First-principles data

We ran r2SCAN on BaZnAsF (space group P4/nmm, #129) (uniaxial strain ε = -1.6% along [100]) and found that its volume per atom is 21 Å^3/atom.
We ran PBEsol on Fe2RhCo (space group P4/mmm, #123) (strained +2.25% in shear between [100] and [001]) and found that its ⟨dNN⟩ is 2.457 angstrom, its minimum first-shell distance around Rh is 2.547 angstrom and its d_max from Rh to its first coordination shell is 2.907 angstrom.
When Y2ScAlO6 (space group P-6m2, #187) (under 6 GPa pressure) is calculated with PBEsol (remark: without LO-TO splitting), the highest-frequency Γ mode without LO–TO splitting is 859 cm-1.
We ran r2SCAN+rVV10 on Nb3HfO8 (space group Cmmm, #65) and found that its volume per atom is 12 Å^3/atom.
We ran LDA on W (space group Im-3m) and found that its B0 is 339 GPa. When W (Im-3m) is measured, the bulk modulus is 323.2 GPa (bcc).
We ran PET-OMat-S (machine-learned potential) on Ba2HfO4 (space group I4/mmm, #139) (remark: without LO-TO splitting) and found that its highest-frequency Γ mode without LO–TO splitting is 520 cm-1.
When ordered Hf0.5Zr0.5MoSi (space group Pmc21, #26) (ε_biax = +0.8% in the (001) plane) is calculated with PET-OMat-S (machine-learned potential), the E_strained − E_unstrained is 2.117 meV atom⁻¹ and the mean biaxial stress (tension positive) is 2.492 GPa.
When PbSi5N8 (space group R-3m, #166) (at the lattice parameters of GeSi5N8) is calculated with GFN1-xTB (tight binding), the polycrystalline shear modulus in the Voigt-Reuss-Hill approximation is 173.3 GPa, the VRH-averaged elastic modulus E is 429.2 GPa, the elastic stiffness c11 is 496.8 GPa, the elastic stiffness c12 is 136.8 GPa and the elastic stiffness c13 is 165.7 GPa.
When MgGeN2 (space group P3m1) is calculated with RPBE (remark: without LO-TO splitting), the highest-frequency Γ mode without LO–TO splitting is 762 cm-1.
When ordered CuIn0.5Ga0.5O2 (space group P2/m, #10) is calculated with LDA, the calculated electronic band gap is 0.8 eV.
When MoAg (space group P21/m) is calculated with PET-OMat-S (machine-learned potential), the lowest ω_opt(Γ) (< 0 if imaginary) is 93.94 cm-1.
When Sc3BN4 (space group I4/mmm, #139) is calculated with r2SCAN, the volume per atom is 11 Å^3/atom.
We ran HSE06@PBE on BeIBr (space group Ima2, #46) (ε_biax = -3.6% in the (001) plane) and found that its calculated Eg (direct) is 5.316 eV.
When ordered Ba0.5Sr0.5TiO3 (space group Amm2, #38) is calculated with GW (G0W0 from PBE), the calculated electronic band gap is 3.3 eV. In the lab, Ba0.5Sr0.5TiO3 (alloy, Pm-3m) shows an optical gap of 3.2 eV (film, spin-coated at 8000 rpm on Si(100), annealed 850 C, reflectance Tauc plot).
When ScPbSbBr2 (space group P-6m2, #187) is calculated with r2SCAN+rVV10, the ρ_calc is 4.068 g/cc, the ⟨dNN⟩ is 2.976 angstrom, the cell parameter a is 4.616 angstrom, the length of lattice vector c is 11.81 angstrom and the average nearest-neighbor distance at the 3-coordinate Sb site is 2.665 angstrom.
When ordered Cs0.5Na0.5PbBr3 (space group P4/mmm, #123) (under 2 GPa pressure) is calculated with HSEsol, the calculated electronic band gap is 1.9 eV.
We ran HSE06@PBE on sellaite (MgF2) (uniaxial strain ε = -4.5% along [100]) and found that its calculated electronic band gap is 9.4 eV. Measurements on unstrained MgF2 (P42/mnm) find a band gap of 12.4 eV (reflectance).
We ran PET-MAD-S 1.6 (machine-learned potential) on a two-dimensional crystal of NbSe2 (isotropic in-plane strain of +1.2%) (remark: without LO-TO splitting) and found that its highest-frequency Γ mode without LO–TO splitting is 273 cm-1.
We ran PBE+D3(BJ) on a two-dimensional crystal of Mg2SnSe6Te and found that its E_vac − E_CBM is 4.6 eV.
When ordered Sn0.25Si1.25Ge0.5C (space group Cm, #8) is calculated with PBEsol, the calculated electronic band gap is 0.0 eV.
When Li2MnV3O8 (space group R3m, #160) (optimized at 2 GPa from an initial R3m cell) is calculated with AM05, the net spin moment is 0.6 Bohr magnetons per atom.
We ran PBE+D2 on GaAl4P5 (space group Imm2) (remark: doubtful: it includes the strain energy of another functional's geometry) and found that its heat of formation is -0.6 eV per atom.
When SnPtS4 (space group P2/m) is calculated with HSE06@PBE, the calculated electronic band gap is 1.3 eV.
When CoNi2B3 (space group Amm2, #38) is calculated with PET-OMat-S (machine-learned potential), the polycrystalline shear modulus in the Voigt-Reuss-Hill approximation is 115.1 GPa, the VRH-averaged elastic modulus E is 302.4 GPa, the Hill-averaged Poisson ratio is 0.314, the polycrystalline longitudinal sound velocity is 7.637 km s⁻¹, the speed of sound (shear waves, polycrystal) is 3.980 km s⁻¹ and the ΘD (elastic) is 664.4 K.
When WCr2N3 (space group P-6m2, #187) is calculated with PBEsol, the ρ_calc is 10.49 g/cc, the ⟨dNN⟩ is 2.054 angstrom, the cell parameter a is 2.752 angstrom, the length of lattice vector c is 7.959 angstrom and the average nearest-neighbor distance at the 6-coordinate Cr site is 2.046 angstrom.
When PbSn4S5 (space group I4/mmm, #139) ((001) in-plane biaxial strain of +1.6%, no out-of-plane cell relaxation) is calculated with PBEsol, the ⟨dNN⟩ is 2.851 angstrom, the minimum first-shell distance around S is 2.825 angstrom and the d_max from S to its first coordination shell is 2.954 angstrom.
We ran PET-OMat-S (machine-learned potential) on ReNi2Zn (space group Pmmm, #47) and found that its B0 is 197 GPa.
When BiSb3Te6 (space group Cm, #8) (ε_biax = +2.4% in the (100) plane) is calculated with PBE+D3(BJ), the volume per atom is 33 Å^3/atom.
We ran PBE+D4 on In2GaAs3 (space group I-4m2, #119) (remark: without LO-TO splitting) and found that its highest-frequency Γ mode without LO–TO splitting is 237 cm-1.
We ran PBEsol on BaZrSi2 (space group Amm2, #38) and found that its volume per atom is 25 Å^3/atom.
When Si3GeSn2 (space group Imm2) is calculated with r2SCAN, the cell parameter a is 4.099 angstrom, the b-axis lattice constant is 4.129 angstrom, the length of lattice vector c is 17.69 angstrom, the ρ_calc is 4.374 g/cc, the ⟨dNN⟩ is 2.481 angstrom and the minimum first-shell distance around Ge is 2.444 angstrom.
When spinel Ni3O4 is calculated with PBE, the volume per atom is 10 Å^3/atom.